1. ZrTiO4 [P4/mmm]: HSE06 calculated E_gap 2.79 eV [measured: ZrTiO4 (alloy, Pbcn): band gap 3.65 eV (diffuse reflectance at room temperature)]
2. MoO₂ [No. 227]: HSE06 calculated E_gap 0.00 eV
3. cubic CsSnI₃, -0.8% equibiaxial strain in (111): B3PW91 calculated E_gap 1.10 eV
4. MoSSe [No. 186]: LDA calculated E_gap 0.61 eV [measured: MoSSe (Janus 1H monolayer, P3m1): optical gap 1.75 eV (monolayer, 77 K, photoluminescence)]